Simulation summary

formula; symmetry; case; method; atomic volume [Å3/atom]; lab value
TaWMo2Se8; Cm; +2.25% uniaxial strain along [001]; PBE+D3(BJ); 20; -
cristobalite-like BPO₄; -; uniaxial strain ε = -1.5% along [110]; MACE-MPA-0 (machine-learned potential); 11; unstrained BPO4 (I-4): volume 10.38 Å³/atom (diffraction)
Cu₂ZnPbS₄; I4̄, tetragonal; -; DFT-PBEsol; 20; -
GeSi₅N₈; Pm, monoclinic; uniaxial strain ε = +2% along [010]; GFN1-xTB (tight binding); 12; -
Ba3HfTi2O9; Amm2; +1.2% uniaxial strain along [001]; DFT-PBEsol; 13; -
Cd2InVO6; C2/m; -2% uniaxial strain along [001]; MACE-MPA-0 (machine-learned potential); 12; -
SrCaTe₂; P4/mmm, tetragonal; -; DFT-PBEsol; 34; -
PbAs2S4; Pnma; -; DFT-PBE; 24; volume 23.16 Å³/atom (diffraction)
RuPt; P6̄m2, hexagonal; -1.5% equibiaxial strain in (112̄0); PET-OMat-S (machine-learned potential); 15; -
LaTiO₂S; P4/mmm, tetragonal; -; AM05; 15; -
CoAu2Cu; C2/m; -; DFT-PBEsol; 15; -
GeHgSTe; P4/mmm, tetragonal; -; PET-MAD-S 1.6 (machine-learned potential); 25; -
HfZr₂TiO₈; C222, orthorhombic; -; DFT-PBEsol; 13; -
TiO₂; P3₂21, trigonal; -; DFT-PBEsol; 20; TiO2 (P42/mnm): volume 10.39 Å³/atom (diffraction)
GaAl2N3; P3m1; -3% biaxial strain in the (0001) plane; PET-MAD-S 1.6+D3(BJ) (machine-learned potential); 10; -
PbSnSeTe; P4/mmm, tetragonal; +3.6% equibiaxial strain in (001); DFT-r2SCAN; 33; -